Compound, Symmetry, Case, Functional, Result, observed
Y₆WO₁₂, "R3̄, No. 148", "under uniaxial strain of +2% in the [0001] direction, other dimensions fixed", HSE06, calculated lowest direct band-gap energy E_dir 4.753 eV; energy difference ΔE with respect to the unstrained lattice 4.018 meV per atom; uniaxial stress (tension positive) 4.947 GPa, -
Sr₂BiI, "R3̄m, No. 166", -, PBEsol, calculated lowest direct band-gap energy E_dir 0.947 eV, -
ordered Hg₀.₆Zn₀.₄S, "R3m, No. 160", -, HSE06, calculated lowest direct band-gap energy E_dir 1.011 eV, -
SnSe, "I4/m, No. 87", "(001)-plane biaxial strain: +1.6%, cell clamped out of plane", HSE06, calculated lowest direct band-gap energy E_dir 1.843 eV, "unstrained SnSe (orthorhombic layered Pmcn, Pnma): smallest direct gap = 1.05 eV (300 K, polarised white-light reflection/transmission)"
BSb, P42/mnm, -, PBEsol+D3(BJ), calculated lowest direct band-gap energy E_dir 0.667 eV, -
TiPtS₃Se, "Pm, No. 6", -, HSE06, calculated lowest direct band-gap energy E_dir 1.513 eV, -
Zn₇S₃Se₄, "Imm2, No. 44", (001) in-plane biaxial strain of +0.5%, r2SCAN, calculated lowest direct band-gap energy E_dir 1.982 eV, -
ordered Mg₀.₈Zn₀.₂Se₀.₂Te₀.₈, "Cm, No. 8", (001) in-plane biaxial strain of +1.5%, HSE06, calculated lowest direct band-gap energy E_dir 2.834 eV; direction-averaged hole mass mh (harmonic mean) 0.427 m_0; energy difference ΔE with respect to the unstrained lattice 2.418 meV per atom; mean in-plane stress (negative in compression) 0.821 GPa, -
LaFCl₂, "R3m, No. 160", +0.5% axial strain in the [11̄00] direction, B3LYP, calculated lowest direct band-gap energy E_dir 6.475 eV, -
LiSb₃O₄Br₂, "Amm2, No. 38", "(100)-plane biaxial strain: +2%, cell clamped out of plane", PBEsol, calculated lowest direct band-gap energy E_dir 2.358 eV, -
3R-LaCuO₂, -, (112̄0) in-plane biaxial strain of -1.5%, PBEsol, calculated lowest direct band-gap energy E_dir 2.274 eV, -
Ga7NP6, I-4m2, -, HSE06, calculated lowest direct band-gap energy E_dir 1.676 eV, -